Benchmark for wolframite-type MgWO4 (P2/c)

Volume. Calculations give 10.93 Å³/atom with HSE06, 10.93 Å³/atom with PBE0, 11.02 Å³/atom with vdW-DF-cx, 11.06 Å³/atom with r²SCAN, at 300 K with vibrations, 11.06 Å³/atom with revPBE+D3, 11.27 Å³/atom with MACE-MPA-0+D3(BJ) (machine-learned potential), 10.82 Å³/atom with r²SCAN+D3, 10.63 Å³/atom with LDA, 11.31 Å³/atom with PBE+U, 10.66 Å³/atom with HSE06+D3, 10.88 Å³/atom with MS2, 10.93 Å³/atom with r²SCAN, 10.79 Å³/atom with SCAN+rVV10 and 10.95 Å³/atom with PBEsol. Experiment gives 11.00 Å³/atom (diffraction) and 10.98 Å³/atom (diffraction).

Band gap. Calculations give 4.86 eV with HSE06, on the r²SCAN structure, 5.36 eV with GW (G0W0@r²SCAN), 3.31 eV with PBEsol, 3.91 eV with LAK, 3.80 eV with r²SCAN, 4.38 eV with mBJ, 5.73 eV with GW (G0W0@HSE06), 3.27 eV with LDA, 3.36 eV with GAM, 3.78 eV with r²SCAN with spin-orbit coupling, on the r²SCAN structure, 5.22 eV with G0W0@PBE, on the r²SCAN structure, 5.72 eV with PBE0, 4.87 eV with HSE06 and 3.32 eV with PBE. Experiment gives 4.06 eV (wolframite, direct, optical absorption), 4.17 eV (optical gap, at an unstated temperature, by ultraviolet–visible spectroscopy, on a sample made by solid-state reaction) and 4.95 eV (77 K, excitation threshold of thermally stimulated luminescence).

Pressure slope of the gap. Calculations give 6.6 meV/GPa with r²SCAN. Measurements give 13 meV/GPa (wolframite, single crystal, direct gap, approximate slope, up to 10 GPa, optical absorption).

Bulk modulus. Calculations give 150 GPa with r²SCAN, 146 GPa with PBE0, 124 GPa with BLYP, under hydrostatic pressure, 143 GPa with PBEsol, 140.3 GPa with PET-OMAD-S (machine-learned potential), 155 GPa with r²SCAN+rVV10, 142 GPa with optB86b-vdW, under hydrostatic pressure, 141 GPa with PBE+D3, 126 GPa with PET-OMat, Reuss's bound at 300 K, on a structure that the potential relaxed and DFT didn't, 150 GPa with r²SCAN+U, 157 GPa with LDA, 151 GPa with the RPA on the bulk modulus (on r²SCAN's orbitals), 142 GPa with revTPSS and 137 GPa with AM05. In the lab it is 160 GPa (wolframite, powder, high-pressure x-ray diffraction) and 144 GPa (single crystal, high-pressure single-crystal diffraction of Macavei and Schulz).

Thermal expansion at 300 K. Calculations give 7.314 10⁻⁶/K with PET-OMAD-S (machine-learned potential), 7.5 10⁻⁶/K with r²SCAN, 7.086 10⁻⁶/K with PBEsol, 7.8 10⁻⁶/K with r²SCAN+U and 7.5 10⁻⁶/K with r²SCAN+U, quasi-harmonic to first order. Measurements give 8.26 10⁻⁶/K (along b, 303 to 873 K, high-temperature powder XRD).